Simulation summary

chalcopyrite-type NaPN<sub>2</sub> was studied in GLLB-SC (remark: doubtful), where its reciprocal of the direction-averaged inverse hole effective mass equals 1.805 m_e.
orthorhombic CuGaCl<sub>4</sub> [Cmmm] (at 6 GPa) was studied in PBEsol, where its volume per atom equals 18.4 Å3/atom. In the lab, CuGaCl4 (P-42c) at ambient pressure shows a volume of 24.90 Å³/atom (288 K, diffraction).
monoclinic GeCdZn<sub>2</sub>O<sub>4</sub> [Pm] was studied in PBEsol, where its calculated minimum direct energy gap equals 1.723 eV.
Within PBE, rhombohedral InLuO<sub>3</sub> [R32] (remark: doubtful) is found to have a reciprocal of the direction-averaged inverse hole effective mass of 1.761 m_e.
Within PBEsol, HfTaNi6 [P-6m2] (+2% biaxial strain in the (11-20) plane) is found to have a strain component in the direction normal to (11-20) of -1.408 %.
α-Si3N4 [P31c] was studied in HSE06@PBE, where its calculated band gap equals 6.10 eV. In experiments on it, the optical gap is 5.6 eV (powder, diffuse reflectance edge).
Within r2SCAN, rhombohedral ScInN<sub>2</sub> [R-3m] (+3% uniaxial strain along [0001]) is found to have a m<sub>e</sub>* of 0.68 m_e.
Within EAM (force field), orthorhombic ZrTa [Cmmm] is found to have a modulus of rigidity (Hill average) of 52.24 GPa, an aggregate Young's modulus Y (VRH) of 140.2 GPa, a Hill-averaged Poisson ratio of 0.342, a longitudinal acoustic velocity (polycrystalline average) of 4.417 km s⁻¹, an aggregate shear-wave velocity V<sub>S</sub> of 2.164 km s⁻¹ and a Debye temperature (elastic) of 265.4 K.
Within HSE06, monoclinic TiGeSiO<sub>6</sub> [P2] (-2% uniaxial strain along [010]) is found to have a calculated minimum direct energy gap of 6.133 eV.
Within PET-OMAD-S+D3(BJ) (machine-learned potential), orthorhombic Hf<sub>3</sub>ZrO<sub>8</sub> [Pmm2] (+0.75% biaxial strain in the (100) plane) is found to have a total energy per atom referenced to zero strain of 1.174 meV/atom and a half-trace of the in-plane stress tensor (compression negative) of 2.276 GPa.
Within GW (G0W0 from LDA), cubic rubidium chloride [Pm-3m] (+1% biaxial strain in the (110) plane) is found to have a calculated band gap of 7.67 eV. In the lab, unstrained RbCl (Fm-3m) shows a band gap of 8.3 eV.
Within LDA, orthorhombic germanium monoxide [Cmc2<sub>1</sub>] (at 2 GPa) is found to have a volume per atom of 13.1 Å3/atom.
trigonal YHfZr<sub>2</sub> [P3m1] was studied in LDA, where its electronic density of states near the Fermi level (within about 0.4 eV) equals 1.157 states/eV per atom.
PbHgZn2Te4 [Cm] was studied in PET-OMat-S (machine-learned potential), where its volume per atom equals 34.2 Å3/atom.
Within PBEsol, orthorhombic IrCuAl<sub>2</sub> [Cmme] is found to have a maximum first-shell bond length around iridium of 3.153 Å.
rhombohedral Tl<sub>3</sub>AsS<sub>3</sub> [R3m] (at 1.5 GPa) was studied in WC, where its reciprocal of the direction-averaged inverse hole effective mass equals 0.317 m_e.
Ni2Ge2O7 [C2/m] was studied in PBE+U, where its formation enthalpy equals -1.47 eV atom⁻¹.
cubic manganese disulfide [Pa-3] was studied in PBEsol, where its electronic density of states near the Fermi level (within about 0.4 eV) equals 0.641 states/eV per atom, its near-E<sub>F</sub> spin polarization equals -94.86 % and its maximum spin magnetic moment on a single atom equals 1.093 Bohr magnetons. In experiments on MnS2 (pyrite, Pa-3), the ordered moment is 5 μB (for Mn).
Within GFN1-xTB (tight binding), trigonal Al<sub>3</sub>PAs<sub>2</sub> [P3m1] (at 3 GPa) is found to have a volume per atom of 20.7 Å3/atom.
CuTe2I [P21/c] (+2.25% shear strain between [001] and [010]) was studied in PBEsol+D3(BJ), where its calculated band gap equals 0.71 eV. As measured, unstrained CuTe2I (P21/c) has an optical gap of 1.2 eV (single crystal, 298 K, spectral reflectance).
rhombohedral MgZnO<sub>2</sub> [R-3m] was studied in PBE+D3, where its structural energy difference relative to the R3m form equals -2.29 meV/atom.
orthorhombic WGeSi [Ibam] (-2.4% uniaxial strain along [010]) was studied in PBE, where its electronic density of states near the Fermi level (within about 0.4 eV) equals 0.197 states/eV per atom.
Within LDA, monoclinic hafnium titanate [P2<sub>1</sub>/m] is found to have a calculated minimum direct energy gap of 3.594 eV.
TiNi2Al [Fm-3m] was studied in LDA, where its ρ<sub>calc</sub> equals 6.638 g/cm3, its avg. NN distance r<sub>NN</sub> equals 2.500 Å, its lattice parameter a equals 5.773 Å and its Ni-site bond length averaged over the 8 nearest neighbours equals 2.500 Å. Experiment gives it a density of 6.38 g/cm³ (DO3) and a = 5.85 Å (L2_1 (Heusler)).